Q: What does r²SCAN give for MnRuAs2P2 [P2/m, No. 10] (1 + 1 superlattice)?
A: The density of states within about 0.4 eV of the Fermi energy is 0.289 states/eV per atom and the spin polarisation of the electronic states near the Fermi level is -35.79 %.

Task: estimate the r²SCAN result for Ti6AlSn [P-3m1, No. 164] (2 + 2 superlattice).
Answer: density of states within about 0.4 eV of the Fermi energy 0.971 states/eV per atom

Task: estimate the WC result for NbPt2 [Immm, No. 71].
Answer: density of states within about 0.4 eV of the Fermi energy 0.571 states/eV per atom

Task: estimate the HSE result for BaSiGe [P2/m] (1 + 1 superlattice).
Answer: density of states within about 0.4 eV of the Fermi energy 0.149 states/eV per atom

Task: estimate the r²SCAN result for ordered Zr0.5Ti0.5Co2 [F-43m, No. 216].
Answer: density of states within about 0.4 eV of the Fermi energy 1.273 states/eV per atom, Voigt–Reuss–Hill shear modulus 101.7 GPa, Hill-averaged Young's modulus 263.4 GPa, C11 328.3 GPa, C12 157.7 GPa and C44 114.4 GPa

Task: estimate the GGA-PBEsol result for LaVN2 [P4/mmm].
Answer: density of states within about 0.4 eV of the Fermi energy 0.403 states/eV per atom, Voigt–Reuss–Hill shear modulus 130.5 GPa, Hill-averaged Young's modulus 318.4 GPa, C11 464.2 GPa, C12 144.1 GPa and C13 87.55 GPa

Task: estimate the HSE result for Co2GaGe [Fm-3m, No. 225].
Answer: density of states within about 0.4 eV of the Fermi energy 0.250 states/eV per atom, spin polarisation of the electronic states near the Fermi level -8.09 % and largest on-site spin moment 1.050 μB

Task: estimate the HSE result for BaEuZn4Si3Ge [Cm, No. 8] (2 + 2 superlattice).
Answer: density of states within about 0.4 eV of the Fermi energy 0.153 states/eV per atom, spin polarisation of the electronic states near the Fermi level 9.79 % and largest on-site spin moment 6.973 μB

Task: estimate the GGA-PBEsol result for LiMgYAg [Pmm2, No. 25] (4 + 4 superlattice).
Answer: density of states within about 0.4 eV of the Fermi energy 0.780 states/eV per atom

Q: What does HISS give for Pt2Al3 [P-3m1, No. 164]?
A: The density of states within about 0.4 eV of the Fermi energy is 0.146 states/eV per atom.

Q: What does AM05 give for La2Rh4Si4ON [P4/mmm, No. 123] (1 + 1 superlattice)?
A: The density of states within about 0.4 eV of the Fermi energy is 0.402 states/eV per atom.

Task: estimate the LDA result for MgNbFeCo [P4/nmm, No. 129] (1 + 1 superlattice).
Answer: density of states within about 0.4 eV of the Fermi energy 0.490 states/eV per atom

Q: What does GGA-PBEsol give for B1 zirconium nitride?
A: The density of states within about 0.4 eV of the Fermi energy is 0.322 states/eV per atom, the Voigt–Reuss–Hill shear modulus is 157.9 GPa, the Hill-averaged Young's modulus is 396.5 GPa, the C11 is 583.5 GPa, the C12 is 113.5 GPa and the C44 is 120.4 GPa.
In the lab, ZrN (Fm-3m) shows a shear modulus of 160 GPa, a Young's modulus of 510 GPa (fcc), a C11 of 471 GPa (295 K, neutron scattering), a C12 of 88 GPa (295 K, neutron scattering) and a C44 of 138 GPa (295 K, neutron scattering).

Q: What does GGA-PBEsol give for Ti2W4MnCo [P-4m2, No. 115] (1 + 1 superlattice)?
A: The density of states within about 0.4 eV of the Fermi energy is 0.805 states/eV per atom, the spin polarisation of the electronic states near the Fermi level is 6.53 % and the largest on-site spin moment is 0.587 μB.

Task: estimate the r²SCAN result for BaSrAu2Si2 [P-6m2, No. 187] (1 + 1 superlattice).
Answer: density of states within about 0.4 eV of the Fermi energy 0.568 states/eV per atom

Q: What does r²SCAN+SOC give for MoPdPt [Cmmm, No. 65] (1 + 1 superlattice)?
A: The density of states within about 0.4 eV of the Fermi energy is 0.712 states/eV per atom.